Calculated properties

Within DFT (PBEsol), a Co_Ni[0] center (site 4 of 7) in Co1 Ni10 Pd1 (No. 44) (36-atom cell, chemical potentials of the pure elements) is found to have a formation energy of -0.1 eV.

Within DFT (PBEsol), an In_Mo center in Mo1 N3 Nb1 Zr1 (No. 164) (1 in every 8 substituted) is found to have a substitution energy of 2.7 eV.

A Fe_W center (next to 4 V and 4 W) in Nb1 V1 W2 (No. 216) (12.5% Fe-doped) was studied in DFT (r2SCAN), where its density of states within about 0.4 eV of the Fermi level equals 0.685 states/eV per atom.

A Va_Mn[0] center (6-fold site) in Mn2 Rh1 Se4 (No. 1) (35-atom simulation cell) was studied in DFT (r2SCAN), where its mean outward shift of the defect site's first shell of neighbours equals 0.007 Å and its largest shift of a host atom equals 0.110 Å.

Within DFT (r2SCAN), Rb1 Sc1 Te2 (No. 194) is found to have a hole mass (harmonic mean over directions) of 0.368 m_e.

In1 Ti5 (No. 65) was studied in HSE12s, where its density of states within about 0.2 eV of the Fermi level equals 1.018 states/eV per atom.

A Co_Rh center (site 2 of 2) in Rh1 Ru3 (No. 187) (11.1% Co-doped) was studied in r2SCAN+rVV10 (remark: doubtful), where its net spin moment of the cell equals 1.428 μB.

Within DFT (r2SCAN), Ba2 In4 Ir1 Pd1(110) (No. 38) (9.8 Å thick layer) is found to have a surface energy of 0.9 J/m2.

ordered NaNbSe1.5S0.5 (No. 156) was studied in DFT (PBEsol), where its theoretical smallest direct gap equals 1.106 eV.

An Y_Ba center in Ba1 Co1 Si2 (No. 59) (1 in every 8 substituted) was studied in DFT (r2SCAN), where its lattice constant a equals 3.875 Å, its lattice constant b equals 6.409 Å, its lattice constant c equals 6.374 Å, its mean distance from the doped site to its 20 nearest neighbours equals 3.602 Å and its change in volume per atom equals -2.114 %.

Within r2SCAN+rVV10, ordered Hg0.4Zn0.6S(100) (No. 44) (7.8 Å thick layer) is found to have an electron affinity of 4.3 eV.

Within hybrid DFT (HSE06), Ge2 Mg1 Sr1 Zn1(100) (No. 119) (4.4 Å thick layer) (remark: doubtful: it includes the strain energy of another functional's geometry) is found to have a surface energy of 0.8 J/m2.

Hf1 N6 Nb4 Ta1 (No. 187) was studied in optB88-vdW, where its density of states within about 0.4 eV of the Fermi level equals 0.248 states/eV per atom.

Experiment gives Mg0.5Zn0.5O (alloy, P63mc) a band gap of 4.5 eV (film). A F_O center (site 3 of 4) in ordered Mg0.5Zn0.5O (No. 65) (1 in every 12 substituted) was studied in AM05, where its theoretical widest gap near the Fermi level equals 1.385 eV and its theoretical gap between filled and empty levels equals 0.000 eV.

Within HSE12s, B1 Fe3(010) (No. 62) (13.0 Å thick layer) is found to have a density of states within about 0.2 eV of the Fermi level of 0.223 states/eV per atom, a spin polarisation near the Fermi level of 1.32 % and a largest spin moment on one atom of 3.174 μB.

A Hf_i[0] center in Ba1 Hf4 S8 (No. 166) (26-atom simulation cell) was studied in DFT (r2SCAN), where its largest shift of a host atom equals 0.255 Å.

Within DFT (PBEsol), Ni6 Pt1 Zn2(100) (No. 12) (3.8 Å thick layer) is found to have a theoretical band gap of 0.0 eV.

Within PBEsol+D3, a Va_P[0] center (next to 1 Al and 3 Ga) in Al2 Ga1 P3 (No. 156) (24-atom cell, chemical potentials of the pure elements) (remark: doubtful: it includes the strain energy of another functional's geometry) is found to have a formation energy of 3.4 eV.

D022 WNi3(100) (5.3 Å thick layer) was studied in DFT (PBEsol), where its theoretical band gap equals 0.0 eV.

Within TM, a two-dimensional crystal of Cd1 P1 S1 Se2 (No. 12) (2L) is found to have a theoretical band gap of 1.7 eV.

A (010) film of Au6Ag5Sn (about 9 Å thick ({11-20} on the underlying hexagonal axes)) was studied in hybrid DFT (HSE06), where its density of states within about 0.2 eV of the Fermi level equals 0.258 states/eV per atom.

Within DFT (r2SCAN), a Sn_Sb center (site 2 of 5) in ordered In0.5Ga0.5As0.375Sb0.625 (No. 25) (1 in every 10 substituted) is found to have a lattice constant a of 4.350 Å, a lattice constant b of 4.329 Å, a lattice constant c of 25.01 Å, a mean distance from the doped site to its 4 nearest neighbours of 2.714 Å and a change in volume per atom of -0.207 %.

An Ag_Mo center in scheelite-type BaMoO4 (1 in every 4 substituted) was studied in DFT (PBEsol), where its substitution energy equals 13.5 eV.

A Va_Au[0] center (next to 1 Au, 4 Ca, 3 In and 3 Pd) in Au3 Ca2 In2 Pd1 (No. 156) (32-atom simulation cell) was studied in hybrid DFT (HSE06), where its density of states within about 0.4 eV of the Fermi level equals 0.386 states/eV per atom.

Au2 Mg8 Pd1(001) (No. 71) (18.7 Å thick layer) was studied in HSEsol, where its density of states within about 0.2 eV of the Fermi level equals 0.345 states/eV per atom.

A neutral Pt vacancy (next to 8 Al, 5 Pt and 1 Ru) in RuRhPt2Al4 (P4mm) (32-atom cell) was studied in DFT (PBEsol), where its density of states within about 0.4 eV of the Fermi level equals 0.314 states/eV per atom.

A Zr_Ti center (site 2 of 2) in C4 Ga1 Ti8 (No. 87) (6.25% Zr-doped) was studied in DFT (PBEsol), where its density of states within about 0.4 eV of the Fermi level equals 0.603 states/eV per atom.

A two-dimensional crystal of S4 Sn1 Zr1 (No. 11) (2L) was studied in optB86b-vdW, where its theoretical smallest direct gap equals 1.441 eV.

Al5 Ni3 Pt2(110) (No. 123) (6.3 Å thick layer) was studied in optPBE-vdW (remark: doubtful: it includes the strain energy of another functional's geometry), where its surface energy equals 1.3 J/m2.

Cu1 Hf6 Zn5 (No. 71) was studied in rev-vdW-DF2, where its density of states within about 0.4 eV of the Fermi level equals 0.679 states/eV per atom.

Y5PdIn4 (P4/mmm) was studied in PET-OMAD-S (machine-learned potential), where its volume equals 24 Å³/atom.

Al1 Ti3(100) (No. 59) (9.2 Å thick layer) was studied in EAM (force field), where its surface energy equals 1.2 J/m2.